Formula & Symmetry & Case & Theory & Atomic volume [Å^3/atom] & observed \\
\hline
Zn3Ga & I4/mmm & - & TM & 15 & - \\
ScZrRuCo intermetallic & P4mm & (100) plane strained biaxially by +2.4% & PET-OMat-S (machine-learned potential) & 17 & - \\
B5N3PAs & Imm2 & - & DFT (PBEsol) & 8 & - \\
cadmium zinc selenide (CdZn4Se5) & R3m & (0001) plane strained biaxially by -2.25% & PET-MAD-S 1.6 (machine-learned potential) & 23 & - \\
Cd5SeTe4 & R3m & -2% biaxial strain in the (0001) plane & hybrid DFT (HSE06) & 33 & - \\
Cd3SnS2Se2 & Cmmm & - & DFT (r2SCAN) & 23 & - \\
silver gold sulfide (AgAuS) & P21/m & (100) plane strained biaxially by -2% & r²SCAN+D3(BJ) & 22 & - \\
lanthanum platinum antimonide (LaPtSb) & P3m1 & - & BEEF-vdW & 26 & - \\
gadolinium copper manganese germanide (GdCuMnGe2) & I-4m2 & - & PET-OMat-S (machine-learned potential) & 18 & - \\
YAsO3 & R3m & - & PET-MAD-S 1.6 (machine-learned potential) & 17 & - \\
hafnium rhodium copper silicide (HfRhCuSi2) & I-4m2 & - & BEEF-vdW & 15 & - \\
InZn & I41/amd & - & HSEsol & 20 & - \\
In3BP2Sb2 & Cm & - & PET-OMAD-S (machine-learned potential) & 25 & - \\
KIrS2 & R3m & +1.5% uniaxial strain along [0001] & MS0 & 20 & - \\
In2AlSbAs2 & Cm & - & hybrid DFT (HSE06) & 28 & - \\
LaRu2Ga3 intermetallic & P6/mmm & - & DFT (r2SCAN) & 18 & - \\
stannite-type Cu2CdSiTe4 & - & (001) plane strained biaxially by +1% & DFT (PBEsol) & 27 & - \\
rock-salt mercury monoxide & - & - & rMS-RPBEl & 15 & HgO (Imm2): volume = 16.13 Å³/atom (diffraction) \\
AuGaSe2 & I-42m & - & r²SCAN+D3(BJ) & 26 & - \\
TiAl3-type Pd3In & - & +1.5% [110] uniaxial strain & DFT (PBEsol) & 16 & - \\
magnesium fluorotitanate & Fm-3m & - & DFT (LDA) & 14 & - \\
zinc magnesium oxide (ZnMgO2) & Pmmn & - & r²SCAN+D3(BJ)-ATM & 9 & - \\
In3GaSe3S & R3m & pressurized to 3 GPa & r²SCAN+D3(BJ) & 25 & - \\
tin silicide (SnSi3) & P2/m & - & GFN1-xTB (tight binding) & 24 & - \\
magnesium cadmium sulfide (Mg3CdS4) & Cmmm & - & TPSS & 19 & - \\
TiMo2 intermetallic & Fd-3m & - & DFT (LDA) & 16 & - \\
tantalum oxide (Ta6O) & C2/m & (001) plane strained biaxially by +1.2% & SevenNet-0 (machine-learned potential) & 17 & - \\
ScRh2Ag intermetallic & P4/mmm & - & hybrid DFT (HSE06) & 16 & - \\
Sn2Si3C4Ge & R3m & at 3 GPa & DFT (LDA) & 14 & - \\
Pb4SnS3Se2 & Imm2 & -3% biaxial strain in the (100) plane & rev-vdW-DF2 & 27 & - \\
Na4Be4AsP3 & I4mm & pressurized to 3 GPa & SevenNet-l3i5+D3(BJ) (machine-learned potential) & 15 & - \\
sodium lithium sulfide (NaLiS) & F-43m & - & DFT (PBEsol) & 19 & - \\